crystal & case & experiment & functional & theoretical largest gap near EF [eV] & theoretical E_gap (HOMO-LUMO) [eV] & net spin magnetisation per cell [Bohr magnetons] & highest spin moment of any atom [Bohr magnetons] \\
\hline
stannite Cu₂HgSnS₄ & cobalt incorporated on the mercury sublattice, 1 in 4 & undoped Cu2HgSnS4 (I-42m): band gap = 0.9 eV (powder, diffuse reflectance) & HISS & 1.544 & 1.544 & 3 & 2.651 \\